{"formula": "AgNi2Rh", "sg": "P3m1, no. 156", "xc": "PET-OMat-S (machine-learned potential)", "formation energy [eV per atom]": 0.20}
{"formula": "Pt3BaO6", "sg": "Cmmm, no. 65", "xc": "MACE-MPA-0 (machine-learned potential)", "frequency of the lowest Γ-point optical mode (negative values denote imaginary frequencies) [cm⁻¹]": 69.62}
{"formula": "A15 Mo3Ge", "sg": "Pm-3n, no. 223", "xc": "DFT-PBEsol", "mass density [g/cm³]": 10.10, "mean nearest-neighbour distance [Å]": 2.528, "length of lattice vector a [Å]": 4.912, "average Mo-site bond length (14 nearest neighbors) [Å]": 2.854, "measured": "density = 9.97 g/cm³ (β-W type, X-ray density), a = 4.932 Å (β-W type)"}
{"formula": "ScAgSSe", "sg": "Cc, no. 9", "xc": "DFT (LDA)", "remark": "doubtful", "m_h* (harmonic average over directions) [mₑ]": 1.083}
{"formula": "hafnium titanate", "sg": "Pmc21, no. 26", "xc": "DFT (r2SCAN)", "volume per atom [Å^3/atom]": 18.4}
{"formula": "β-silicon nitride", "sg": "P63/m, no. 176", "case": "initialized in the P63 phase", "xc": "DFT-PBEsol", "static k value": 8.2, "measured": "static permittivity = 7.9 (ceramic, hot-pressed, at 10 GHz)"}
{"formula": "Nb2Ta2HfC5", "sg": "Imm2, no. 44", "case": "(001) plane strained biaxially by +3%", "xc": "DFT-PBE", "N(E) within ~0.2 eV of E_F [states/eV per atom]": 0.316, "elastic strain energy [meV/atom]": 37.45, "mean in-plane stress (negative in compression) [GPa]": 16.88}
{"formula": "TiSi2O6", "sg": "C222, no. 21", "case": "using the GeSi2O6 cell parameters", "xc": "hybrid DFT (HSE06)", "computed energy gap [eV]": 6.31}
{"formula": "cubic perovskite barium titanate", "xc": "hybrid DFT (HSE06)", "computed energy gap [eV]": 3.23, "measured": "band gap = 3.41 eV (thermal gap from high-temperature equilibrium conductivity (above 600 C), conductivity minimum vs PO2)"}
{"formula": "V2Ti2HfN5", "sg": "R3m, no. 160", "case": "(0001) plane strained biaxially by +1.6%", "xc": "DFT-PBE", "computed energy gap [eV]": 0.00}
{"formula": "B4N3P", "sg": "Imm2, no. 44", "xc": "rSCAN", "remark": "doubtful: it includes the strain energy of another functional's geometry", "formation energy [eV per atom]": -0.61}
{"formula": "TiBi2MgO6", "sg": "R-3, no. 148", "xc": "GW (G0W0@PBE)", "computed energy gap [eV]": 3.74}
{"formula": "AlGaAsSb", "sg": "R3m, no. 160", "xc": "DFT-PBE", "frequency of the lowest Γ-point optical mode (negative values denote imaginary frequencies) [cm⁻¹]": 55.90}
{"formula": "Ni6CoMn", "sg": "Pmm2, no. 25", "case": "+1% uniaxial strain parallel to [010]", "xc": "MEAM (force field)", "elastic strain energy [meV/atom]": 0.772, "σ_uniaxial (tensile > 0) [GPa]": 2.179}
{"formula": "rhenium ditelluride", "sg": "P63/mmc, no. 194", "xc": "rVV10", "volume per atom [Å^3/atom]": 27.3}
{"formula": "SnMg4N4", "sg": "P-43m, no. 215", "xc": "PET-OMAD-S (machine-learned potential)", "volume per atom [Å^3/atom]": 13.1}
{"formula": "paraelectric lithium niobate", "sg": "R-3c, no. 167", "case": "+1.5% biaxial strain parallel to (0001), zero out-of-plane strain", "xc": "DFT-PBE", "computed minimum vertical band gap [eV]": 2.556, "measured": "unstrained LiNbO3 (R3c): smallest direct gap = 3.9 eV (single crystal, 298 K, direct transition)"}
{"formula": "Ni3Co2Fe", "sg": "P2/m, no. 10", "xc": "MACE-MPA-0 (machine-learned potential)", "formation energy [eV per atom]": -0.02}
{"formula": "Ga2TeSe", "sg": "R3m, no. 160", "xc": "vdW-DF-C09", "volume per atom [Å^3/atom]": 27.6}
{"formula": "Al5Ga2As7", "sg": "C2, no. 5", "case": "C2 site ordering, fraction of unlike pairs = 48%", "xc": "BLYP", "electron band mass [mₑ]": 0.09}
{"formula": "wurtzite indium phosphide", "sg": "P63mc, no. 186", "case": "+1.5% uniaxial strain parallel to [0001]", "xc": "GFN1-xTB (tight binding)", "remark": "without LO-TO splitting", "highest-frequency Γ mode without LO–TO splitting [cm⁻¹]": 333, "measured": "unstrained InP (zinc blende (B3), F-43m): highest zone-centre phonon = 306.9 cm⁻¹ (confocal micro-Raman)"}
{"formula": "WMoTe4", "case": "sheet", "xc": "hybrid DFT (HSE06)", "valence band maximum below the vacuum level [eV]": 5.09}
{"formula": "4H-silicon carbide", "sg": "P63mc, no. 186", "xc": "DFT-PBEsol", "volume per atom [Å^3/atom]": 10.5, "measured": "SiC (R3m): volume = 10.35 Å³/atom (diffraction)"}
{"formula": "AlMn3C", "sg": "Pm-3m, no. 221", "case": "-0.8% uniaxial strain parallel to [110]", "xc": "DFT-PBEsol", "net magnetic moment μ [μB/atom]": 0.79, "measured": "AlMn3C (Pm-3m): net moment = 0.72 μB/atom (extrapolated to 0 K, from the saturation magnetisation, on an induction-melted alloy)"}